Simulation summary

crystal & symmetry & system & functional & remark & result & observed \\
\hline
Ba₂GeMg₆Si₂ & Cm, no. 8 & - & HSE06 hybrid DFT & - & density of states within about 0.4 eV of the Fermi level 0.305 states/eV per atom & - \\
B₂CNp & R3̄m, no. 166 & - & PBEsol+SOC & doubtful & density of states within about 0.4 eV of the Fermi level 1.038 states/eV per atom; largest spin moment on one atom 2.340 μB; largest orbital moment on one atom, in size 2.115 μB & ordered moment = 1.05 μB (for Np, 4 K, 237Np Mössbauer spectroscopy) \\
Cu₇MgS₅Se₃ & P3m1, no. 156 & +1.5% equibiaxial strain in (0001), other strain components zero & r2SCAN meta-GGA & - & density of states within about 0.4 eV of the Fermi level 0.786 states/eV per atom; energy relative to the unstrained cell 4.028 meV/atom; mean in-plane stress, positive in tension 2.399 GPa & - \\
ordered Ba₀.₅Sr₀.₅PdRh₂In₄ & P2/m, no. 10 & - & DFT (PBEsol) & - & density of states within about 0.4 eV of the Fermi level 0.509 states/eV per atom; shear modulus (Hill average) 30.61 GPa; Young's modulus (Hill average) 80.33 GPa; Poisson's ratio (Hill average) 0.312; longitudinal speed of sound in a polycrystal 3.642 km/s; transverse speed of sound in a polycrystal 1.904 km/s & - \\
Mo₃NbSe₃Te₅ & P3m1, no. 156 & - & rev-vdW-DF2 & - & density of states within about 0.4 eV of the Fermi level 0.304 states/eV per atom & - \\
Co₂PtW & I4̄m2, no. 119 & NM calculation & OFR2 & - & density of states within about 0.4 eV of the Fermi level 1.214 states/eV per atom & - \\
Np₂Te₅ & P4₂/nmc, no. 137 & - & r2SCAN+SOC & - & density of states within about 0.4 eV of the Fermi level 0.757 states/eV per atom; largest spin moment on one atom 3.368 μB; largest orbital moment on one atom, in size 1.485 μB & - \\
In2Au4SbBi & Cmme & - & HSE06 hybrid DFT & doubtful & density of states within about 0.4 eV of the Fermi level 0.363 states/eV per atom & - \\
Ag₂Cu₃PdSn₆ & P3m1, no. 156 & +2% strain applied along the [0001] axis & DFT (PBEsol) & - & density of states within about 0.4 eV of the Fermi level 0.362 states/eV per atom; energy relative to the unstrained cell 2.569 meV/atom; uniaxial stress, positive in tension 2.144 GPa & - \\
FeI₄Li & P2/m, no. 10 & magnetic ordering: ferromagnetic & rev-vdW-DF2 & - & density of states within about 0.4 eV of the Fermi level 0.884 states/eV per atom; spin polarisation near the Fermi level -29.50 %; largest spin moment on one atom 3.314 μB & - \\
AgCu₆Ni₂Sn₃ & Imm2, no. 44 & at p = 20 GPa & r2SCAN meta-GGA & - & density of states within about 0.4 eV of the Fermi level 0.334 states/eV per atom & - \\
HfSi₃Ti₂ & C2, no. 5 & - & HSE12s+SOC & - & density of states within about 0.4 eV of the Fermi level 0.309 states/eV per atom & - \\
Ni₂Si₂U & I4/mmm, no. 139 & - & HISS & - & density of states within about 0.4 eV of the Fermi level 0.353 states/eV per atom; largest spin moment on one atom 1.918 μB & - \\
Ba₅Ga₅Sn & P6̄m2, no. 187 & - & rev-vdW-DF2 & - & density of states within about 0.4 eV of the Fermi level 0.434 states/eV per atom & - \\
Sb3Ga3N5As & P3m1 & - & DFT-LDA & - & density of states within about 0.4 eV of the Fermi level 0.220 states/eV per atom & - \\
NpAlGa & P6/mmm & +3.6% biaxial strain in the (0001) plane & PBEsol+SOC & - & density of states within about 0.4 eV of the Fermi level 1.354 states/eV per atom; largest spin moment on one atom 3.314 μB; largest orbital moment on one atom, in size 2.465 μB & - \\